Computed values

Task: estimate the DFT-r2SCAN result for the Mg-Rh-Ga compound MgRh$_3$Ga$_2$ (P$\bar{3}$m1, trigonal).
Answer: V/N 14 Å³ per atom

Q: What does r²SCAN+rVV10 give for IrInCs$_2$Te$_2$Se$_2$ (R$\bar{3}$m, rhombohedral)?
A: The V/N is 30 Å³ per atom.

Q: What does DFT-r2SCAN give for LaBN$_2$ (R$\bar{3}$c, rhombohedral)?
A: The V/N is 13 Å³ per atom.
Experimentally, LaBN2 (P-1) has a volume of 12.64 Å³/atom (diffraction).

Task: estimate the DFT-r2SCAN result for Cu$_2$AsPS$_4$ (Pmn2$_1$, orthorhombic).
Answer: V/N 22 Å³ per atom

Task: estimate the DFT-r2SCAN result for SrNi2Pt3 (P6/mmm).
Answer: V/N 17 Å³ per atom

Task: estimate the DFT-r2SCAN result for Zr$_2$Ge$_2$SbTe (P4/nmm, tetragonal).
Answer: V/N 21 Å³ per atom

Q: What does DFT-r2SCAN give for SrRu2P2 (I4/mmm)?
A: The V/N is 18 Å³ per atom.

Task: estimate the DFT-r2SCAN result for nickel platinum silicide (NiPtSi$_2$) (Pmc2$_1$, orthorhombic).
Answer: V/N 13 Å³ per atom

Task: estimate the DFT-HSE06 result for lanthanum tantalum oxide (LaTaO$_4$) (P2$_1$, monoclinic).
Answer: V/N 14 Å³ per atom
As measured, LaTaO4 (Cmc21) has a volume of 13.61 Å³/atom (diffraction).

Task: estimate the r²SCAN+rVV10 result for calcium scandium oxide (Ca$_2$Sc$_2$O$_5$) (R$\bar{3}$m, rhombohedral).
Answer: V/N 12 Å³ per atom

Task: estimate the r²SCAN+rVV10 result for GaCH$_3$Te (P312, trigonal).
Answer: V/N 16 Å³ per atom

Q: What does DFT-r2SCAN give for half-Heusler MgLiSb?
A: The V/N is 24 Å³ per atom.

Task: estimate the r²SCAN+U result for orthorhombic perovskite VCaO$_3$.
Answer: V/N 11 Å³ per atom

Q: What does DFT-HSE06 give for LiLa2VO6 (R-3)?
A: The V/N is 11 Å³ per atom.

Task: estimate the rev-vdW-DF2 result for gallium selenide (Ga$_2$Se$_5$) (C2/m, monoclinic).
Answer: V/N 25 Å³ per atom

Task: estimate the r²SCAN+rVV10 result for radium lanthanum arsenide (RaLa$_{24}$As$_{23}$) (C2, monoclinic).
Answer: V/N 28 Å³ per atom